Simulation summary

- Hf1 O6 Pb2 Ti1 (P4/mmm): DFT-PBE lattice parameter along the a axis 4.082 Å, unit-cell edge length c 8.077 Å, ρ 9.092 g/cm3, average distance from each atom to its closest neighbor 2.159 Å
- CuAl2-type CrSb2 (I4/mcm), spins alternating (110) planes: DFT (LDA) total magnetic moment per atom 0.00 μ_B/atom [expt.: CrSb2 (I4/mcm): saturation moment per atom 0.4 μB (saturation moment)]
- rutile germanium(IV) oxide (P4₂/mnm), at 8 GPa: PBE+D3(BJ) (remark: doubtful) bulk modulus 259 GPa [expt.: GeO2 (rutile type, P42/mnm): bulk modulus 265 GPa (K' fixed at 4, high-pressure X-ray diffraction)]
- As2 Fe2 Li1 Zn1 (P4mm), -1% uniaxial strain along [001]: DFT-PBE mean strain normal to the load axis 0.248 %
- ordered In₀.₅Al₁.₅O₃ (R3): vdW-DF cell volume per atom 10.0 Å³/atom
- ordered MoSe₀.₂₅S₁.₇₅ (Cm), +2.25% biaxial strain in the (001) plane: HSE06@PBE calculated minimum direct energy gap 1.913 eV
- Ge3Si3N8 (P-6), -1% biaxial strain in the (0001) plane: HSE06@PBE calculated minimum direct energy gap 4.932 eV
- Co1 Ge1 Ni1 Si1 (Pmm2), +2.4% uniaxial strain along [001], other dimensions held: PBE+SOC density of states within about 0.2 eV of the Fermi energy 0.532 states/eV per atom, mean Fermi speed 3.055 10⁵ m/s
- C1 Hf1 N1 Ti1 (P4/mmm): DFT-r2SCAN density of states within about 0.2 eV of the Fermi energy 0.295 states/eV per atom, mean Fermi speed 6.675 10⁵ m/s, polycrystalline shear modulus in the Voigt-Reuss-Hill approximation 206.1 GPa, VRH Young's modulus 490.0 GPa, c11 510.0 GPa, c12 132.9 GPa
- Ca1 H8 Mg3 (Immm): DFT-PBEsol cell volume per atom 11.2 Å³/atom
- metallic silver: DFT-PBE cell volume per atom 17.8 Å³/atom [expt.: volume 16.87 Å³/atom (diffraction)]
- Ca3PbS (Pm-3m), at 1 GPa: RPBE+D3 (remark: doubtful: differences from other cells or methods may come from unequal k-meshes, smearings or other settings) longitudinal sound speed in the polycrystalline material 4.372 km/s, speed of sound (shear waves, polycrystal) 2.646 km/s, θD^el 279.5 K
- Mo1 Se1 Te1 (P6̄m2): DFT (LDA) (remark: doubtful) electron effective mass m* 0.45 m0
- cadmoselite (cadmium(II) selenide), +1% uniaxial strain along [0001]: DFT-PBEsol (remark: without LO-TO splitting) maximum zone-center phonon frequency (no LO-TO splitting) 182 1/cm
- Pt4 S1 Se4 Te3 (Cm), +1.2% biaxial strain in the (001) plane: r2SCAN+D3(BJ) distance from Pt to its farthest first-shell neighbor 2.678 Å, out-of-plane strain ε⊥ for the (001) orientation -0.336 %
- NaZnO4 (P2/m): PBE+D3(BJ) (remark: doubtful: it includes the strain energy of another functional's geometry) ΔEf -0.75 eV atom⁻¹
- Sn2SSe3 (P3m1), at 1.5 GPa: PBE+D3(BJ) lattice parameter along the a axis 3.772 Å, unit-cell edge length c 11.52 Å, ρ 5.925 g/cm3, average distance from each atom to its closest neighbor 2.672 Å, shortest center-to-vertex distance in the Sn coordination polyhedron 2.613 Å, distance from Sn to its farthest first-shell neighbor 2.706 Å
- Li6Mg5Al (P3m1): PET-MAD-S 1.6 (machine-learned potential) softest optical mode frequency at q = 0 (negative if unstable) 77.89 1/cm
- SbGaB2N4 (Amm2): DFT-PBEsol density of states within about 0.2 eV of the Fermi energy 0.108 states/eV per atom
- Fe1 Ga8 Tb2 (P4/mmm): DFT-PBE cell volume per atom 18.4 Å³/atom
- Cr1 N2 Ti1 (P4/mmm): SevenNet-l3i5 (machine-learned potential) cell volume per atom 9.3 Å³/atom
- NaCl-type argentous fluoride, -2.4% uniaxial strain along [001]: PET-MAD-S 1.6 (machine-learned potential) energy relative to the unstrained structure 0.936 meV atom⁻¹, uniaxial stress σ (positive in tension) -0.928 GPa
- magnesium germanium nitride (P3m1), -0.75% biaxial strain in the (0001) plane: MACE-MPA-0+D3(BJ) (machine-learned potential) cell volume per atom 12.0 Å³/atom
- Ga1 In2 Lu1 O6 (R3): vdW-DF2 (remark: doubtful: it includes the strain energy of another functional's geometry) ΔEf -2.31 eV atom⁻¹